DFT results

| Formula | Space group | Case | experimental value | Theory | Result |
|---|---|---|---|---|---|
| In2AlP2As | P3m1 | - | - | AM05 | calculated smallest direct gap 0.749 eV |
| Hf$_5$Si$_4$N | R$\bar{3}$m, no. 166 | - | - | GGA-PBEsol | energy of formation -0.73 eV per atom |
| LiBeBi | P63/mmc | - | - | r2SCAN+D3(BJ) | volume 20.6 Å³ per atom |
| lutetium cobalt oxide (LuCo$_7$O$_{12}$) | Immm, no. 71 | - | - | r²SCAN | calculated gap between filled and empty bands at the mesh's k-points, which can be wider than the band gap (0 if under 0.1 eV) 0.66 eV |
| NbMoN2 | P-3m1 | -1.5% uniaxial strain along [0001] | - | r²SCAN | lattice constant a 2.901 Å; lattice constant c 5.667 Å; density 8.719 g/cm³; mean distance to the nearest neighbour 2.186 Å; shortest distance from Nb to its first shell of neighbours 2.210 Å; longest distance from Nb to its first shell of neighbours 2.210 Å |
| AuAlCl2Br2 | Cm | - | - | PBE+D3(BJ) | density 4.849 g/cm³; mean distance to the nearest neighbour 2.361 Å; lattice constant a 12.50 Å; lattice constant b 3.626 Å; lattice constant c 7.222 Å; β of the conventional cell 107.9 ° |
| sphalerite-type cadmium(II) telluride | - | - | volume 34.01 Å³/atom (diffraction) | AM05 | volume 34.7 Å³ per atom |
| TiSiC2 | P63mc | -2% biaxial strain in the (0001) plane | - | GGA-PBE | volume 11.5 Å³ per atom |